First-principles data

compound	space group	system	measured	functional	remark	result
In3Se2S2(0 1 0) surface	C2/m	5.8 Å thick layer	-	TASK	-	density of states within about 0.2 eV of the Fermi energy 0.275 states/eV per atom
SrLuF5	C2/c	-	-	AM05	doubtful: it includes the strain energy of another functional's geometry	enthalpy of formation -4.05 eV per atom
CoCuAl2(1 1 0) surface	Fm-3m	10.2 Å thick layer	-	SevenNet-0 (machine-learned potential)	-	surface energy 1.09 J/m2
B2 ScAg(1 1 0) surface	Pm-3m	7.2 Å thick layer	-	LDA	-	calculated E_g 0.00 eV
Ir3Ni7	C2/m	(100) surface, 12.6 Å film	-	v2-sregTM	-	density of states within about 0.2 eV of the Fermi energy 1.710 states/eV per atom
YGaSe2	R-3m	Se_Ga×, relative to the pure elements, supercell of 28 atoms	-	SevenNet-l3i5 (machine-learned potential)	-	defect formation energy 1.69 eV
germanium diiodide	R-3m	-	GeI2 (P-3m1): band gap = 2.59 eV (optical measurement)	HSE	-	calculated E_g 2.59 eV
LaAsO4	I41/a	Ge substituting for As, 1 in 4	-	r²SCANh	-	calculated largest eigenvalue gap in the neighborhood of the Fermi level 5.221 eV; calculated occupied-unoccupied gap 0.000 eV; M_tot per cell 1 μB; highest spin moment of any atom 0.186 μB
Zn3Al3Ga2	R-3m	-	-	r²SCAN+D3(BJ)	doubtful: it includes the strain energy of another functional's geometry	alloy formation enthalpy from the R-3m parent compounds Zn3Ga5 and Zn3Al5 8.985 meV per atom
ordered Sn0.25Ge0.75	C2	V_Ge× (site 3 of 5), 36-site supercell	-	r²SCAN	-	density of states within about 0.4 eV of the Fermi energy 0.188 states/eV per atom
Ti4C3Bi	P6_3/mmc	As_Bi, with 25% arsenic	-	r²SCAN	-	density of states within about 0.4 eV of the Fermi energy 0.429 states/eV per atom
LaY3S6(0 1 0) surface	P2_1/m	6.0 Å thick layer	-	SG4	-	electron affinity (EA) 3.63 eV
NiNbO4	C2/m	(001) surface, 12.2 Å film	-	HSE	-	calculated E_g 0.00 eV
BaCuBiTe3	P21/m	(010) surface, 13.2 Å film	-	GGA-PBEsol	-	surface energy 0.39 J/m2
ZnVO3	Pnma	(001) surface, 10.1 Å film	-	AM05	-	work function 4.35 eV
NbMn2 Laves phase(10-10) surface	-	8.2 Å thick layer	-	LDA	-	density of states within about 0.2 eV of the Fermi energy 1.516 states/eV per atom